formula & space group & system & experiment & method & remark & V/N [A^3/atom] \\
\hline
baddeleyite-type TiO2 & P21/c & -1% biaxial strain in the (010) plane & unstrained TiO2 (P21/c): volume = 8.68 Å³/atom (diffraction) & PET-OMat-S (machine-learned potential) & - & 10 \\
Cu2SnS3 & Cc & -1.2% biaxial strain in the (001) plane & unstrained Cu2SnS3 (Cc): volume = 20.11 Å³/atom (diffraction) & SevenNet-0 (machine-learned potential) & - & 20 \\
Cs2AgBiCl6 double perovskite & Fm-3m & - & volume = 31.43 Å³/atom (293 K, diffraction) & SevenNet-0 (machine-learned potential) & - & 33 \\
Co3Al & Immm & - & - & MACE-MPA-0 (machine-learned potential) & - & 11 \\
Ta2O5 & Cmmm & - & Ta2O5 (Pmmm): volume = 12.73 Å³/atom (diffraction) & RPBE & - & 14 \\
SnGe3O8 & C2/m & +0.5% uniaxial strain along [001] & - & DFT (LDA) & doubtful: the cell may not be fully relaxed & 10 \\
Ga2AlBN4 & Pm & -3% biaxial strain in the (001) plane & - & rSCAN & - & 9 \\
LiDyPd4 & F-43m & - & - & PET-OMat-S (machine-learned potential) & - & 18 \\
Ti2Ru3RhAl2 & P4/mmm & +1% biaxial strain in the (001) plane & - & DFT-PBEsol & - & 14 \\
VZrS2Te2 & P-6m2 & - & - & rVV10 & - & 23 \\
Li2O & Pn-3m & - & Li2O (Fm-3m): volume = 8.22 Å³/atom (diffraction) & DFT-r2SCAN & - & 12 \\
GaAl2As2P & Cm & +1.2% uniaxial strain along [100] & - & PET-OMAD-S (machine-learned potential) & - & 22 \\